Computed values

When Cu3PS4 [Pmn21, No. 31] is calculated with DFT (PBEsol), the volume is 17 Å3/atom. As measured, Cu3PS4 (Pmn21) has a volume of 17.52 Å³/atom (diffraction).
When intermetallic TaMo2Cu2Al6 [Cm, No. 8] (under biaxial strain of -0.8% in the (001) plane) is calculated with DFT (PBE), the volume is 15 Å3/atom.
We ran DFT (r2SCAN) on intermetallic Ag2Al3 [P-3m1, No. 164] (-1.5% [0001] uniaxial strain) and found that its volume is 17 Å3/atom.
We ran SCAN on the calcium zinc oxide Ca3ZnO4 [Imm2, No. 44] and found that its volume is 15 Å3/atom.
When the titanium ruthenium nickel silicide Ti2RuNiSi2 [R-3m, No. 166] is calculated with DFT (PBEsol), the volume is 15 Å3/atom.
When the sodium copper iron fluoride NaCuFeF6 [P321, No. 150] is calculated with PBE+U, the volume is 13 Å3/atom.
We ran rev-vdW-DF2 on Ge2SiC [R3m, No. 160] and found that its volume is 20 Å3/atom.
When HfSnS2Se2 [P3m1, No. 156] is calculated with rev-vdW-DF2, the volume is 24 Å3/atom.
When K2WAgCl6 [Fm-3m] is calculated with PET-MAD-S 1.6 (machine-learned potential), the volume is 26 Å3/atom.
We ran PET-OMAD-S (machine-learned potential) on the barium zirconium titanium oxide Ba3ZrTi2O9 [Pmm2, No. 25] and found that its volume is 13 Å3/atom.
We ran DFT (PBE) on In4Te2SeS [Cm, No. 8] and found that its volume is 31 Å3/atom.
We ran MEAM (force field) on intermetallic CoFe2 [Fmmm, No. 69] and found that its volume is 12 Å3/atom.
When the lead cadmium selenide PbCdSe2 [R-3m, No. 166] (1 GPa) is calculated with DFT (r2SCAN), the volume is 26 Å3/atom.
When the scandium yttrium aluminum nitride ScYAlN3 [P3m1, No. 156] is calculated with optB88-vdW, the volume is 12 Å3/atom.
We ran RPBE+D3 on trigonal Se [P3221] (at 4.5 GPa) and found that its volume is 23 Å3/atom. Measurements on Se (P3121) at ambient pressure find a volume of 26.10 Å³/atom (diffraction).
We ran SevenNet-l3i5+D3(BJ) (machine-learned potential) on Ga2SeS [P3m1] (+1% uniaxial strain along [1-100]) and found that its volume is 23 Å3/atom.
We ran DFT (PBEsol) on HfZrSi2S8 [I-4m2, No. 119] and found that its volume is 21 Å3/atom.
We ran Stillinger-Weber (force field) on wurtzite HgTe [P63mc] (started as Cmc21) and found that its volume is 34 Å3/atom. Experiment gives HgTe (F-43m) a volume of 33.85 Å³/atom (diffraction).
We ran WC on the manganese selenide MnSe [P63/mmc, No. 194] and found that its volume is 19 Å3/atom. In the lab, MnSe (P63mc) shows a volume of 24.70 Å³/atom (diffraction).
We ran CHGNet 0.3.0 (machine-learned potential) on the barium tin lead oxide Ba2SnPbO6 [Fm-3m, No. 225] (under biaxial strain of +1.6% in the (110) plane) and found that its volume is 16 Å3/atom.
When gamma-CuBr (under biaxial strain of +1% in the (001) plane) is calculated with GFN1-xTB (tight binding), the volume is 25 Å3/atom. When unstrained CuBr (F-43m) is measured, the volume is 23.09 Å³/atom (diffraction).
When intermetallic RuCoAl2 [P4/mmm, No. 123] is calculated with SevenNet-l3i5 (machine-learned potential), the volume is 13 Å3/atom.
We ran PET-OMat-S+D3(BJ) (machine-learned potential) on HfSnS3Se [P3m1, No. 156] and found that its volume is 23 Å3/atom.
We ran DFT (PBE) on intermetallic RuNi [R-3m, No. 166] (under biaxial strain of -1.6% in the (0001) plane) and found that its volume is 12 Å3/atom.
When wurtzite ZnSe [P63mc, No. 186] (under biaxial strain of +1.5% in the (0001) plane) is calculated with Stillinger-Weber (force field), the volume is 23 Å3/atom. Measurements on unstrained ZnSe (P63mc) find a volume of 22.39 Å³/atom (diffraction).
We ran PBE+D3(BJ) on the cesium thallium chloride Cs3TlCl6 [Fm-3m, No. 225] and found that its volume is 39 Å3/atom.
We ran PET-OMAD-S (machine-learned potential) on Sc2B3N5 [R3m, No. 160] and found that its volume is 9 Å3/atom.
We ran MACE-MPA-0 (machine-learned potential) on intermetallic Mn2Ni5 [Immm, No. 71] and found that its volume is 12 Å3/atom.
When wurtzite CdTe [P63mc] is calculated with Stillinger-Weber (force field), the volume is 34 Å3/atom. Experimentally, CdTe (F-43m) has a volume of 34.01 Å³/atom (diffraction).
When GeO [P4/nmm] (at 1.5 GPa) is calculated with r²SCAN+rVV10, the volume is 13 Å3/atom.
We ran PBE+D3 on the silver antimonide AgSb3 [Pm-3m, No. 221] and found that its volume is 25 Å3/atom.
When Zn4SSeTe2 [P3m1] is calculated with MACE-MPA-0 (machine-learned potential), the volume is 26 Å3/atom.